PBEsol+D3(BJ) run on MgGeO3 in P21/m finished: calculated Eg = 3.32 eV; vs experimental value: MgGeO3 (Pbca): optical gap = 5.68 eV (polycrystal, 295 K, diffuse reflectance)
mBJ run on LiAgScAlS4 in I-4 finished: me* = 1.28 m₀
PBEsol+DMFT run on Lu2IrCo in P4/mmm, at 2.5 GPa finished: largest screened d-shell local moment in the paramagnetic phase = 0.467 μB, maximum short-time (τ = 0) d-shell moment = 1.493 μB, m*/m_band = 1.790
PBEsol+DMFT run on Fe3Al in Fm-3m, +1% biaxial strain in the (111) plane finished: calculated Eg = 0.00 eV; vs experimental value: unstrained Fe3Al (Fm-3m): band gap = 0 eV (metallic, no gap)
GGA-PBEsol run on MgB2GeN4 in I-42m finished: C33 = 469.1 GPa, C44 = 164.8 GPa, Poisson's ratio (Voigt–Reuss–Hill average) = 0.259, longitudinal sound speed in the polycrystalline material = 10.13 km s⁻¹, speed of sound (shear waves, polycrystal) = 5.781 km s⁻¹, elastic Debye temperature θD = 937.9 K
LDA run on C12H28NiP2Se4 in P21/c, at 6 GPa (remark: doubtful) finished: harmonic average of the effective mass of holes over crystal directions = 6.685 m₀
r²SCAN run on Pb5SnS3Te3 in P3m1, -1.2% uniaxial strain parallel to [0001] finished: energy relative to the unstrained structure = 0.642 meV per atom, uniaxial stress (+ tensile, − compressive) = -0.554 GPa
r²SCAN run on PbZrO3 in Pbam, +2% equibiaxial strain in (001) finished: harmonic average of the effective mass of holes over crystal directions = 0.721 m₀, energy relative to the unstrained structure = 7.779 meV per atom, mean in-plane normal stress in the tension-positive convention = 4.034 GPa